Formula; Space group; System; Functional; Remark; Calculated bandgap [eV]; measured
ordered Mg0.5Cd0.5Se; R3m; (11-20)-oriented surface, t_film = 4.3 Å; HSE06@PBE; -; 3.3; -
AuZr4P; P4/mcc; (101)-oriented surface, t_film = 8.3 Å; DFT-PBEsol; -; 0.0; -
BiIn; P4/nmm; (001)-oriented surface, t_film = 15.0 Å; DFT (LDA); -; 0.0; -
KHS; P21/m; (100)-oriented surface, t_film = 8.4 Å; DFT-HSE06; -; 4.0; -
In4NiAg; I422; -; DFT (LDA); -; 0.0; -
Ruddlesden-Popper PbBa2O4; I4/mmm; (001)-oriented surface, t_film = 19.9 Å; PBE0@PBE; -; 3.1; bulk PbBa2O4 (tetragonal, I4/mmm): band gap 1.7 eV (powder)
Ti3CN2; I4/mmm; (001)-oriented surface, t_film = 19.1 Å; DFT-PBE; -; 0.0; -
WMoSeTe3; Pm; -; rev-vdW-DF2; -; 0.8; -
4H-SnS2; -; nanosheet, thickness of 3 layers; PBE+D3(BJ); -; 1.4; bulk SnS2 (4-layer polytype, P63mc): band gap 2.22 eV (optical absorption)
zinc-blende CdTe; F-43m; (110) surface, 9.3 Å film; DFT-HSE06; -; 2.3; bulk CdTe (F-43m): band gap 1.5 eV (bulk)
ZnSiN2; R3m; (11-20)-oriented surface, t_film = 4.6 Å; HSE06@PBE; -; 2.4; -
B2 HfRu; Pm-3m; (110) surface, 6.8 Å film; DFT-PBE; -; 0.0; -
In2GaAlSb2As2; Cm; -; DFT-r2SCAN; -; 0.2; -
Te-I; -; (0001)-oriented surface, t_film = 13.9 Å; HSE03; -; 0.0; bulk Te (P3121): band gap 0.33 eV
GaCu2Sr; R-3m; (11-20)-oriented surface, t_film = 4.2 Å; revPBE+D3(BJ); -; 0.0; -
AlN; -; (10-10)-oriented surface, t_film = 16.2 Å; HSE06@PBE; -; 4.1; bulk AlN (P63mc): band gap 6.02 eV (298 K, direct)
orthorhombic tridymite (SiO2); C2221; -; HSE06@PBE; -; 7.4; SiO2 (amorphous, fused silica): band gap 9.0 eV (298 K)
ordered ZnSe0.5Te0.5; P3m1; -; PBE+D3; -; 0.6; ZnSe0.5Te0.5 (alloy, F-43m): band gap 2.3 eV
Rh4CuZnO8; F-43m; -; WC; -; 0.0; -
ScTh; P4/mmm; -; r2SCAN+rVV10; -; 0.0; -
ordered K0.5Rb0.5Au; Fm-3m; (110)-oriented surface, t_film = 8.7 Å; DFT-HSE06; -; 1.0; -
Bi2S2ICl; Pmn21; -; GW (G0W0 from PBE); -; 2.6; -
Al4Ga2AsPSb4; P3m1; -; HSE06@PBE; -; 0.7; -
Li3PS2Se2; Fmm2; (110) surface, 14.4 Å film; HSE06@PBE; doubtful: the step to a band edge, which was taken from another method's bands, may not hold here; 3.2; -
Zr2MgO5; Cmcm; (001)-oriented surface, t_film = 15.6 Å; HSE06@PBE; -; 5.3; -
huebnerite WMnO4; -; (001)-oriented surface, t_film = 5.0 Å; PW91; -; 1.6; -
ordered W0.5Mo0.5S2; Pmmn; nanosheet, 1L; HSE06@PBE; -; 2.4; W0.5Mo0.5S2 (alloy, P63/mmc): band gap 2.2 eV (1 layer, 300 K, scanning tunnelling spectroscopy)
Ga3BP4; P-43m; -; DFT (LDA); -; 1.1; -
ordered Sc0.6In0.4N; C2/m; -; HSEsol; -; 2.5; -
half-Heusler SnNiHf; -; -; LAK; -; 0.6; band gap 0.49 eV (roughly, above 200 K, from the activation of conduction, on a single crystal)
ordered In0.2Ga0.8P; Imm2; (100)-oriented surface, t_film = 5.9 Å; HSE06@PBE; -; 1.2; -
ordered Hf0.5Ti0.5Ge0.5Si1.5; C2; (100)-oriented surface, t_film = 4.3 Å; r2SCAN+D3(BJ)-ATM; -; 0.0; -